Computed values

According to BEEF-vdW, TiNbNi$_{2}$Cu$_{2}$ (P$\bar{3}$m1, no. 164) has a volume of 13.4 Å³/atom.
According to DFT-PBEsol, Zn2Pt3 (R-3m) has a volume of 14.5 Å³/atom.
According to HSE06+D3, AlSbGa$_{2}$Se$_{4}$Te$_{2}$ (R3m, no. 160) (2/2 superlattice) has a volume of 26.7 Å³/atom.
According to PET-OMAD-S (machine-learned potential), ScZr$_{3}$P$_{2}$ (I4mm, no. 107) has a volume of 18.0 Å³/atom.
According to OFR2, ordered AlAs$_{0.5}$P$_{0.5}$ (P$\bar{6}$m2, no. 187) (1/1 superlattice) has a volume of 17.0 Å³/atom.
At the DFT-HSE06 level, Ba$_{2}$Sr$_{2}$SbBiO (Cm, no. 8) (2/2 superlattice) shows a volume of 34.3 Å³/atom.
According to DFT-PBEsol, KInAs (C2/m, no. 12) has a volume of 30.5 Å³/atom.
According to PET-MAD-S 1.6 (machine-learned potential), HfNbPt2Ge2 (Pmn21) has a volume of 16.4 Å³/atom.
Experimentally, MoAs2 (C2) has a volume of 16.77 Å³/atom (diffraction). At the DFT-r2SCAN level, MoAs$_{2}$ (P6$_{3}$/mmc, no. 194) shows a volume of 19.1 Å³/atom.
As measured, PtAl2 (Fm-3m) has a volume of 17.20 Å³/atom (diffraction). At the SevenNet-l3i5 (machine-learned potential) level, fluorite-type PtAl$_{2}$ shows a volume of 17.5 Å³/atom.
In the lab, AgGaSe2 (I-42d) shows a volume of 24.42 Å³/atom (diffraction). At the TPSS level, AgGaSe2 (P-4m2) shows a volume of 25.5 Å³/atom.
At the DFT-r2SCAN level, W$_{2}$RhCo (P4/mmm, no. 123) shows a volume of 13.8 Å³/atom.